Calculated properties

compound & space group & case & observed & functional & cell volume per atom [Å3/atom] \\
\hline
Bi$_2$CdTe$_4$ & #166 & spin-paired calculation & - & r2SCAN+rVV10 & 32.9 \\
delafossite silver iron oxide & #166 & - & volume = 12.39 Å³/atom (diffraction) & r2SCANh & 12.3 \\